Computed values

HSE06+D3(BJ)-ATM run on Mg2CdZnO4 [C2/m], -1% biaxial strain in the (100) plane (remark: doubtful: it includes the strain energy of another functional's geometry) finished: energy difference ΔE with respect to the unstrained lattice = -1.350 meV atom⁻¹
GGA-PBEsol run on HgZnS2 [P3m1] finished: lowest zone-centre optic mode frequency (negative when imaginary) = 36.80 cm-1
HSE run on MgZn3O4 [Pmm2], +1.6% uniaxial strain along [100] finished: theoretical electronic band gap = 2.86 eV; vs lab value: Mg0.25Zn0.75O (alloy, wurtzite, P63mc): band gap = 3.8 eV (film, 300 K, optical absorption)
DFT-LDA run on TaPtSe4 [P2/m] finished: E_form = -0.44 eV/atom
rSCAN run on HfSSe, two-dimensional crystal, +1.5% biaxial strain in its plane (remark: doubtful) finished: IP = 6.30 eV
r²SCAN run on TaRuSi [Ima2], +2% biaxial strain in the (001) plane finished: near-Fermi-level density of states (DOS, window half-width ≈ 0.4 eV) = 0.655 states/eV per atom, energy difference ΔE with respect to the unstrained lattice = 13.29 meV atom⁻¹, average in-plane normal stress (+ tensile, − compressive) = 7.195 GPa
GGA-PBEsol run on RuO2 [Fm-3m] finished: relative energy (rutile phase = 0) = 169.0 meV atom⁻¹
GGA-PBE run on Ruddlesden–Popper Sr2FeO3F, +1% biaxial strain in the (001) plane, other dimensions held (remark: doubtful) finished: near-Fermi-level density of states (DOS, window half-width ≈ 0.4 eV) = 0.257 states/eV per atom, spin polarization near EF = -60.45 %, energy difference ΔE with respect to the unstrained lattice = 1.170 meV atom⁻¹
MACE-MPA-0 (machine-learned potential) run on SrPbSn2O6 [Amm2], +3% uniaxial strain along [010] finished: volume per atom = 14.2 Å3/atom
PBE+U run on MnCo3P4O16 [Pm] finished: magnetic moment = 0.00 μ_B/atom
GFN1-xTB (tight binding) run on InGaN2 [P3m1], P3m1 order with 12% unlike pairs finished: energy relative to the P3m1 ordering with 25% unlike pairs = 16.76 meV atom⁻¹
PET-OMat-S (machine-learned potential) run on YScGaN3 [P3m1] finished: bulk elastic modulus = 174 GPa
r²SCAN run on CaPbHf2O6 [P4/mmm], on the lattice of CaPbTi2O6 finished: conduction-band effective mass = 0.66 mₑ
MACE-MPA-0 (machine-learned potential) run on HfZr3O8 [C2/c] finished: highest Gamma-point phonon wavenumber of the calculated cell = 682.6 cm-1, configurational energy (P-4m2 ordering taken as zero) = -0.694 meV atom⁻¹
PET-MAD-S 1.6 (machine-learned potential) run on Pb2SSe [R-3m] (remark: doubtful: it includes the strain energy of another functional's geometry) finished: energy per atom referenced to the Amm2 structure = -42.62 meV atom⁻¹
GGA-PBE run on L12 Mg3In [Pm-3m] (remark: without LO-TO splitting) finished: highest-frequency Γ mode without LO–TO splitting = 230 cm-1
GGA-PBEsol run on La2Co3 [Cmce], -1% biaxial strain in the (001) plane finished: first-shell La bond distance (max.) = 3.557 Å, strain along the (001) plane normal = 1.619 %
GGA-PBE run on Ba2LaNbO6 [C2/m], +3% uniaxial strain along [001] finished: volume per atom = 16.7 Å3/atom; vs lab value: unstrained Ba2LaNbO6 (C2/m): volume = 15.61 Å³/atom (300 K, diffraction)
r²SCAN run on Hf3Ti2WN6 [Pm] finished: theoretical electronic band gap = 0.00 eV
CHGNet 0.3.0 (machine-learned potential) run on ZrSi3O8 [C2/m] finished: volume per atom = 9.2 Å3/atom
HSE06@PBE run on double perovskite MgPb2TeO6 [Fm-3m], +0.5% biaxial strain in the (001) plane finished: theoretical electronic band gap = 3.86 eV
mBJ run on W2MoO9 [Cmmm], +2.25% shear strain between [100] and [010] (remark: doubtful) finished: conduction-band effective mass = 0.34 mₑ
GGA-PBEsol run on MoS2, two-dimensional crystal, on the lattice of MoSe2 finished: IP = 5.75 eV
GGA-PBEsol run on Ge2Si3 [R3m], +3% biaxial strain in the (0001) plane finished: c lattice constant = 47.25 Å, density = 3.453 g/cm³, average nearest-neighbor distance ⟨dNN⟩ = 2.394 Å, d_min(Ge–first shell) = 2.404 Å, first-shell Ge bond distance (max.) = 2.462 Å, strain along the (0001) plane normal = -1.152 %